Crystal  Space group  Method  Static dielectric constant  measured
orthorhombic CaGeN₂  Pca2₁  DFT (r2SCAN)  13  -
Li3MgZrNb3W4O24  R3  DFT (r2SCAN)  34  -
stishovite (SiO2)  P42/mnm  hybrid DFT (HSE06)  10  SiO2 (amorphous): static permittivity = 3.9 (298 K)
monoclinic Sr₃Be₄Si₄B₄O₂₁  P2₁  DFT (r2SCAN)  10  -
monoclinic ordered Sc₀.₁₂₅Ga₀.₈₇₅N  Cm  DFT (r2SCAN)  10  -
trigonal BaZnO₂ (barium zinc oxide)  P3₁21  DFT (r2SCAN)  14  -
monoclinic Ti₅WO₁₃ (titanium tungsten oxide)  P2₁/c  hybrid DFT (HSE06)  142  -
triclinic Mg₂Zn₂Si₃As₆S  P1  r2SCANh  10  -
tetragonal Pb₃SbF₉  P4/nmm  r2SCAN+rVV10  32  -
rhombohedral Ca₂TeBr₂  R3m  HSE06+D3  7  -
Na3CaFe2(PO4)3  C2/c  r2SCAN+U, with HSE06's ε∞  12  -
orthorhombic LaScO₃  Pnma  DFT (r2SCAN)  30  static permittivity = 30 (298 K)
monoclinic KNa₂CaFe₂(PO₄)₃  C2/c  r2SCAN+U, with HSE06's ε∞  10  -
layered perovskite Ca₂Nb₂O₇  P2₁  DFT (r2SCAN)  36  static permittivity = 45 (monoclinic, constant strain, 11 component)
monoclinic FeScF₅ (iron scandium fluoride)  C2/c  r2SCAN+U, with HSE06's ε∞  10  -
tetragonal CoSnTa₂O₈ (cobalt tin tantalum oxide)  P4̄2₁m  r2SCAN+U, with HSE06's ε∞  26  -
monoclinic Ta₂O₃(SeO₃)₂  C2/m  r2SCAN+D4  30  -
orthorhombic BaHf₂SnS₆ (barium hafnium tin sulfide)  Pmn2₁  HSEsol  36  -
rhombohedral PbHfO₃ (lead hafnium oxide)  R3c  DFT (r2SCAN)  66  PbHfO3 (Pbam): static permittivity = 120 (powder, dielectric measurement at room temperature)
triclinic MgWO₄ (magnesium tungsten oxide)  P1̄  r2SCANh  12  MgWO4 (P2/c): static permittivity = 18 (298 K, eps11 component, 5-500 kHz)
orthorhombic TiGe₂O₆  Pnnm  DFT (r2SCAN)  40  -
Lu4Zr3O12  P-1  DFT (r2SCAN)  20  -
Pb6ZrTe8  Fm-3m  r2SCAN+rVV10  138  -
monoclinic ordered Ge₀.₅Si₀.₅As  Pm  DFT (r2SCAN)  6  -
orthorhombic CsGaHf₂O₆ (cesium gallium hafnium oxide)  Immm  r2SCANh  18  -
orthorhombic InGeSiP  Pmc2₁  r2SCAN+rVV10  13  -
Na11AgAl4F24  R3  DFT (r2SCAN)  9  -
tetragonal LaOBr  P4/nmm  DFT (r2SCAN)  15  LaOBr (tetragonal layered, P4/nmm): static permittivity = 9 (nanostructure, along c, 300 K, Dirac point shift in dual-gated graphene field-effect devices)
cubic RuSi (ruthenium silicide)  F4̄3m  HSE06+D3  46  -
Cu2Ti2GeO8  C2/m  r2SCAN+U, with HSE06's ε∞  19  -
CuGaSi2P4  I-42m  HSE06+D3  11  -
Rb2HfO3  Cmce  r2SCAN0  11  -